DFT results

BiNbBr8 (bismuth niobium bromide) (space group C2/m)
functional: PET-OMat-S+D3(BJ) (machine-learned potential)
volume: 32.5 Å³ per atom

Ga6PNAs3Sb (space group Cm), +0.5% biaxial strain in the (010) plane
functional: DFT-PBE
volume: 22.0 Å³ per atom

CuSn2ZnO4 (space group P4mm)
functional: optB86b-vdW
density of states within about 0.2 eV of the Fermi level: 0.235 states/eV per atom

Ga2SSe3Tl2 (space group P3m1)
functional: HSE06@PBE
remark: doubtful: the gap is so narrow that the bands may be crossed or inverted
calculated smallest direct gap: 0.108 eV

ordered In0.5Al0.5P (space group P3m1)
functional: HSE06@PBE
calculated smallest direct gap: 2.030 eV
experiment: In0.5Al0.5P (zincblende random alloy, F-43m): smallest direct gap = 2.6 eV (film, low-temperature optical absorption)

Co4PtGe (cobalt platinum germanide) (space group P-6m2)
functional: DFT-r2SCAN
volume: 12.4 Å³ per atom

Bi2O2S (bismuth oxysulfide) (space group I4/mmm)
functional: PBE+D3(BJ)
calculated smallest direct gap: 1.515 eV

AsGaInN (space group P3m1)
functional: PET-MAD-S 1.6 (machine-learned potential)
shear modulus (Hill average): 45.02 GPa
Young's modulus (Hill average): 115.7 GPa
elastic constant C11: 157.9 GPa
elastic constant C12: 58.61 GPa
elastic constant C13: 47.89 GPa
elastic constant C33: 184.3 GPa